Computed values

Compound  Symmetry  System  Functional  Remark  Result  lab value
SnGeSi6  P-42m  Sb substituting for Ge, 1 in 4  DFT (r2SCAN)  doubtful: it includes the strain energy of another functional's geometry  substitution energy 0.95 eV  -
NbTaO5  P21/m  (010) slab, 5.7 Å thick film  HSE06@PBE  -  calculated band gap 4.39 eV  -
zinc-blende CuI  -  (110) slab, 10.5 Å thick film  DFT-PBEsol  -  surface energy 0.16 J/m²  -
TiSiO4  P21  (001) slab, 4.8 Å thick film  DFT (r2SCAN)  -  electron affinity 5.23 eV  -
wolframite-type ScTaO4  P2/c  (010) surface, 5.7 Å film  DFT (r2SCAN)  -  ionization energy 7.55 eV  -
AlGaAs2  R3m  (11-20) slab, 10.0 Å thick film  DFT (r2SCAN)  -  mean distance to the nearest neighbour 2.437 Å; distance between the film's outermost nuclei 8.479 Å; shortest distance between two atoms 2.416 Å  -
NbBiCl  P3m1  -  DFT (r2SCAN)  -  density of states within about 0.2 eV of the Fermi level 0.521 states/eV per atom; mean Fermi velocity 4.627 10⁵ m/s  -
tetragonal scheelite VBiO4  -  neutral interstitial vanadium, periodic cell with 24 atoms  DFT-PBEsol  -  calculated widest gap near the Fermi level 1.384 eV; calculated gap between filled and empty levels 0.035 eV  -
r-BN  R3m  sheet, 2 layers  rev-vdW-DF2  -  calculated smallest direct gap 4.504 eV  BN (hexagonal layered, P63/mmc): smallest direct gap = 6.36 eV (film, 300 K, photocurrent excitation spectroscopy)
Fe2Ru  Fmmm  (001) slab, 6.2 Å thick film  DFT-PBE  -  mean distance to the nearest neighbour 2.540 Å; distance between the film's outermost nuclei 4.195 Å; shortest distance between two atoms 2.540 Å  -
Ni2CoSi6  P-3m1  As substitutional on Si (next to 3 Co, 1 Ni and 6 Si), 1 in every 24 substituted  DFT-PBEsol  -  lattice constant a 3.783 Å; lattice constant c 9.355 Å; mean distance from the doped site to its 10 nearest neighbours 2.566 Å; change in volume per atom 1.231 %  -
orthorhombic ZrSrO3  Pnma  -  MACE-MPA-0 (machine-learned potential)  -  volume 14.4 Å³ per atom  volume = 13.79 Å³/atom (diffraction)